How well do first-principles methods describe Sr2RhO4 (I41/acd)?

Debye temperature: calculated: r²SCAN 437 K | expt.: 440 K (roughly, from the low-temperature heat capacity, on a single crystal)